{"formula": "NaInTe2", "sg": "P-4m2, #115", "xc": "rSCAN", "calculated smallest direct gap [eV]": 1.028}
{"formula": "KLaSn2O6", "sg": "C2/m, #12", "case": "same cell size and shape as KLaTi2O6", "xc": "DFT-HSE06", "calculated smallest direct gap [eV]": 4.791}
{"formula": "Zn2STe", "sg": "P3m1, #156", "case": "+3% [0001] uniaxial strain, lateral dimensions fixed", "xc": "sX-LDA", "calculated smallest direct gap [eV]": 0.776}
{"formula": "KLaF4 (potassium lanthanum fluoride)", "sg": "P4/mmm, #123", "case": "same cell size and shape as RbLaF4", "xc": "MS2", "calculated smallest direct gap [eV]": 6.931}
{"formula": "ScZnRhO4", "sg": "Imma, #74", "case": "biaxially strained by +0.75% in the (100) plane", "xc": "GW (G0W0@PBE)", "calculated smallest direct gap [eV]": 1.791}
{"formula": "Al3N2P", "sg": "I-4m2, #119", "xc": "DFT-HSE06", "calculated smallest direct gap [eV]": 1.454, "shear modulus (Hill average) [GPa]": 81.80, "Young's modulus (Hill average) [GPa]": 208.5, "elastic constant C11 [GPa]": 296.1, "elastic constant C12 [GPa]": 59.52, "elastic constant C13 [GPa]": 126.8}
{"formula": "In4P2AsSb", "sg": "I-4", "xc": "DFT-HSE06", "calculated smallest direct gap [eV]": 0.685}
{"formula": "GaAl3N4", "sg": "P-43m", "case": "at 5 GPa", "xc": "GLLB-SC", "calculated smallest direct gap [eV]": 5.724, "observed": "Al0.75Ga0.25N (alloy, wurtzite, P63mc): band gap 5.25 eV (film, 300 K, deep-UV photoluminescence)"}
{"formula": "CuAlO2 (copper aluminum oxide)", "sg": "I-42d, #122", "xc": "DFT-HSE06", "remark": "doubtful", "calculated smallest direct gap [eV]": 1.632}
{"formula": "BaAu2O4", "sg": "I4_1/a, #88", "case": "+2.4% [001] uniaxial strain, lateral dimensions fixed", "xc": "DFT-HSE06", "calculated smallest direct gap [eV]": 2.938}
{"formula": "ZnGa2Se4 (zinc gallium selenide)", "sg": "P-42m, #111", "case": "same cell size and shape as ZnIn2Se4", "xc": "DFT-r2SCAN", "calculated smallest direct gap [eV]": 1.064, "observed": "unstrained ZnGa2Se4 (defective stannite, I-42m): band gap 2.44 eV (single crystal, 0 K, temperature-dependent optical absorption)"}
{"formula": "La5YO9", "sg": "P3m1, #156", "xc": "DFT-HSE06", "calculated smallest direct gap [eV]": 5.366}
{"formula": "NaAlP2Se3S3", "sg": "P1, #1", "xc": "HSE06+D3", "calculated smallest direct gap [eV]": 3.426}
{"formula": "Ba2WO5", "sg": "Pnma, #62", "case": "+3.6% [100] uniaxial strain, lateral dimensions fixed", "xc": "DFT-HSE06", "calculated smallest direct gap [eV]": 4.345, "observed": "unstrained Ba2WO5 (Pnma): band gap 3.9 eV (powder, UV-vis diffuse reflectance)"}
{"formula": "Cu2InGaTe2Se2", "sg": "Fmm2, #42", "xc": "DFT-HSE06", "calculated smallest direct gap [eV]": 0.566, "hole mass (harmonic mean over directions) [m_e]": 0.199}
{"formula": "Na4BaSb2", "sg": "R-3m, #166", "xc": "evGW@r²SCAN", "calculated smallest direct gap [eV]": 1.878}